Simulation summary

| Compound | Space group | Case | lab value | Functional | Remark | Calculated energy gap [eV] |
|---|---|---|---|---|---|---|
| MgZn2O3 | P3m1 | P3m1 order with 17% unlike pairs | MgZn2O3 (alloy, P63mc): band gap 3.99 eV (film, optical transmission) | revPBE | - | 1.22 |
| In5Sb4Bi | R3m | on the lattice of Ga5Sb4Bi | - | PBE0 | - | 1.19 |
| LiWO3 | R-3c | - | - | HSE06 hybrid DFT | - | 0.00 |
| CdZnSi2O6 | R3 | -1.5% uniaxial strain along [1-100] | - | r2SCAN meta-GGA | - | 3.74 |
| FeGeSi | Fmmm | +1.5% biaxial strain in the (001) plane | - | DFT-LDA | - | 0.00 |
| ZrNbN2 | Pmmn | - | - | rev-vdW-DF2 | - | 0.00 |
| Ca2Mg4SbBi3 | Cm | on the lattice of Ca2Mg4AsBi3 | - | DFT (PBE) | - | 0.73 |
| MnCuB8 | C2/m | at 3 GPa | - | DFT (PBEsol) | - | 0.00 |
| InSbSe2Te | - | 2D form | - | HSE06 hybrid DFT | - | 0.00 |
| FeNi3 | Pm-3m | on the lattice of FePd3 | - | r2SCAN meta-GGA | - | 0.00 |
| Zr2NbN3 | P-3m1 | - | - | WC | - | 0.00 |
| HfVO4 | Pc | on the lattice of HfWO4 | - | DFT (PBE) | - | 0.00 |
| In2Al2PBi3 | Pmm2 | +2.25% shear strain between [001] and [100] | - | PBE0 | - | 0.00 |
| hexagonal Li3Sb | P63/mmc | at 3 GPa | Li3Sb (α, Na3As type, P63/mmc) at ambient pressure: band gap 1.0 eV (thermal gap, approximate) | HSE06@PBE | - | 0.78 |
| InSe | - | 2D form | - | HSE06@PBE | - | 2.00 |
| Ga3P2As | P3m1 | - | - | r2SCAN0 | - | 2.97 |
| NbW2Mo | Imm2 | +1.8% shear strain between [001] and [100] | - | DFT-LDA | - | 0.00 |
| CdScInO4 | R3m | -1.5% uniaxial strain along [0001] | - | r2SCAN meta-GGA | - | 1.68 |
| fluoroperovskite TlCaF3 | - | - | - | DFT (PBEsol) | - | 4.33 |
| HfRh3 | Pm-3m | - | band gap 0 eV (Cu3Au type, a metal, no gap) | rSCAN | - | 0.00 |
| CuP2BiSe6 | P-31c | -1.5% uniaxial strain along [11-20] | unstrained CuP2BiSe6 (P-31c): band gap 1.2 eV (powder, 295 K, diffuse reflectance) | GLLB-SC | - | 1.79 |
| AlN | F-43m | - | band gap 5.34 eV (zincblende) | GW (G0W0@LDA) | - | 4.87 |
| NbMnCoAl | F-43m | - | - | GW (G0W0@PBE) | doubtful: the step to a band edge, which was taken from another method's bands, may not hold here | 0.00 |
| PbHfSi3O9 | P-6c2 | - | - | SCAN | - | 3.94 |